Simulation summary

VPtPd6 in P4/mmm by HSE06 (remark: doubtful) => mean atomic volume 14.9 Å³/atom
TiNb₂Sn in P4₂/mmc, Zr at the Nb position (Zr_Nb), 1-in-16 replacement by PBEsol => density of states N(E) averaged over approximately EF ± 0.4 eV 1.242 states/eV per atom
BaAgF₆ in R-3m by PBEsol => density of states N(E) averaged over approximately EF ± 0.2 eV 0.640 states/eV per atom
(100)-oriented CaAuGa surface in C2/m, thickness t = 7.7 Å by r2SCAN => electron work function 2.87 eV
Sc3ZnAl2 in P4/mmm, (110) surface, 4.6 Å film by PBEsol => density of states N(E) averaged over approximately EF ± 0.2 eV 0.953 states/eV per atom
Pd₃Bi in Pmma, neutral Pd-site vacancy (V_Pd) (site 2 of 4), 32 atoms per supercell by HSE06 => density of states N(E) averaged over approximately EF ± 0.4 eV 0.361 states/eV per atom
Ga₂SeS, neutral S antisite on the Ga site (S_Ga) (next to 1 Ga, 2 S and 1 Se) in a sheet, 32 atoms per supercell by r2SCAN (remark: doubtful) => conduction band minimum below the vacuum level 5.21 eV
IrInO₄ in I4₁md, neutral In-site vacancy (V_In), 24 atoms per supercell by r2SCAN => density of states N(E) averaged over approximately EF ± 0.4 eV 0.595 states/eV per atom
(010)-oriented AuTe₂Cl surface in Cm, thickness t = 4.0 Å by r2SCAN => surface energy per unit area 0.33 J m⁻²
(100)-oriented SnSeTe surface in C2/m, thickness t = 11.6 Å by optB86b-vdW (remark: doubtful: it includes the strain energy of another functional's geometry) => surface energy per unit area 0.26 J m⁻²
AuSnAs in P3m1, (11-20) surface, 7.8 Å film by optB88-vdW (remark: doubtful: it includes the strain energy of another functional's geometry) => surface energy per unit area 0.64 J m⁻²
(101)-oriented Zr₄AuGa surface in P4/mcc, thickness t = 4.2 Å by HSE06 => density of states N(E) averaged over approximately EF ± 0.2 eV 0.866 states/eV per atom
Cd6S2Se3Te in P31m, (10-10) surface, 6.4 Å film by HSE06 => calculated band gap Eg 2.66 eV
K₂CuNbS₄ in Fddd by r2SCAN => unit cell dimension a 5.544 Å, b 13.19 Å, unit-cell edge length c 23.22 Å [measured: a = 5.585, b = 13.132, c = 23.126 Å (diffraction, on the paper's own axes)]
HfSe₃ in P2₁/m, Na at the Hf position (Na_Hf), dopant: Na, 25% by HSE06+D3(BJ) => calculated largest energy gap near the Fermi level 0.475 eV, calculated energy gap between occupied and unoccupied states 0.000 eV [measured: undoped HfSe3 (ZrSe3 type, P21/m): optical gap = 1.02 eV (diffuse reflectance spectroscopy)]
AgVO₃ in P1, Zn at the Ag position (Zn_Ag) (site 2 of 4), 1-in-8 replacement by r2SCAN => substitutional energy -1.12 eV
InS, Ge substituting for In in a sheet, 1 in 18 by r2SCAN+D3(BJ)-ATM (remark: doubtful: it includes the strain energy of another functional's geometry) => substitutional energy 1.94 eV
(010)-oriented MnRh₆Al₅ surface in Cmmm, thickness t = 6.3 Å by PBEsol => density of states N(E) averaged over approximately EF ± 0.2 eV 0.624 states/eV per atom, largest single-site spin moment (m_max) 3.279 μB
(100)-oriented Al₅PAsSb₃ surface in Imm2, thickness t = 8.4 Å by HSE06 => ionization energy 5.24 eV
(001)-oriented Fe₂Pd₅ surface in C2/c, thickness t = 7.0 Å by EAM (force field) => surface energy per unit area 1.90 J m⁻²
NaBaSrO₆I in F-43m by PBEsol => formation energy per atom -1.77 eV per atom
(101)-oriented TiZn surface in P4/mmm, thickness t = 4.5 Å by r2SCAN => average distance from each atom to its closest neighbor 2.621 Å, film thickness (nucleus to nucleus) 3.072 Å, minimum nearest-neighbour distance 2.621 Å
Ca₃ZnMnO₆ in R-3c, Mg at the Zn position (Mg_Zn), 1-in-4 replacement by r2SCAN+rVV10 (remark: not the ground state) => cell spin magnetic moment 12 μB, largest single-site spin moment (m_max) 2.607 μB
Ni₅GaSe₈ in I-4m2, P at the Se position (P_Se) (next to 1 Ga and 3 Ni), 1-in-16 replacement by PBEsol => density of states N(E) averaged over approximately EF ± 0.4 eV 0.603 states/eV per atom
NbMoC₂ in P-62m by r2SCAN+rVV10 => mean atomic volume 10.9 Å³/atom
(110)-oriented SnGe₂Se₂Te surface in Cmc2₁, thickness t = 17.1 Å by PBEsol => ionization energy 4.37 eV
ZnO in P3m1 by HSE06 => calculated largest energy gap near the Fermi level 2.468 eV, calculated energy gap between occupied and unoccupied states 2.468 eV [measured: ZnO (phase not stated): band gap = 3.2 eV (near room temperature)]
Sc2Ge3S3Te3 in R3m by r2SCAN => density of states N(E) averaged over approximately EF ± 0.4 eV 0.240 states/eV per atom
LiDySe₂ in R-3m by HSE06 => density of states N(E) averaged over approximately EF ± 0.2 eV 0.675 states/eV per atom, electron spin polarization in an energy window around EF -99.95 %, largest single-site spin moment (m_max) 4.884 μB
Ca3Cu4Ga4 in I-42m, Cd substituting for Ga, 1 in 12 by PBEsol => density of states N(E) averaged over approximately EF ± 0.4 eV 0.468 states/eV per atom
CrCo₃ in Pm-3m by PBEsol => unit cell dimension a 3.445 Å
TaOsSb, thin film exposing the (110) face, ca. 13 Å thick, in the ordered crystal's own setting, outermost Sb sites occupied by Bi by MGGAC => conduction band minimum below the vacuum level 4.21 eV